CdAl4Sb4S (R3m), Te substituting for Sb (site 3 of 4), 1 in 16
functional: HSE
calculated largest energy gap near the Fermi level: 1.280 eV
calculated HOMO-LUMO gap: 0.000 eV

Ba$_{5}$Bi$_{2}$O$_{2}$ (P4/mmm)
functional: DD-RSH-CAM
calculated largest energy gap near the Fermi level: 0.746 eV
calculated HOMO-LUMO gap: 0.746 eV

InGa$_{2}$AlP$_{4}$ (P3m1)
functional: HSE
calculated largest energy gap near the Fermi level: 1.889 eV
calculated HOMO-LUMO gap: 1.889 eV

CdZn$_{7}$S$_{6}$Se$_{2}$ (Cm)
functional: r2SCAN+D4
calculated largest energy gap near the Fermi level: 2.148 eV
calculated HOMO-LUMO gap: 2.148 eV

zinc aluminum telluride (P$\bar{4}$2m), indium dopant on a zinc site, 1 out of 4
functional: r²SCAN
calculated largest energy gap near the Fermi level: 1.245 eV
calculated HOMO-LUMO gap: 0.000 eV

YNbO4 (P2/c)
functional: GGA-PBEsol
calculated largest energy gap near the Fermi level: 3.395 eV
calculated HOMO-LUMO gap: 3.395 eV
expt.: YNbO4 (monoclinic fergusonite, C2/c): band gap 4.56 eV (powder, 300 K, diffuse reflectance)

InAlAsSb (Pm)
functional: GGA-PBEsol
calculated largest energy gap near the Fermi level: 0.216 eV
calculated HOMO-LUMO gap: 0.216 eV

Ca2Mn2O2SSe (P1)
functional: DD-RSH-CAM
calculated largest energy gap near the Fermi level: 3.731 eV
calculated HOMO-LUMO gap: 3.731 eV
maximum atom-resolved spin moment: 4.263 Bohr magnetons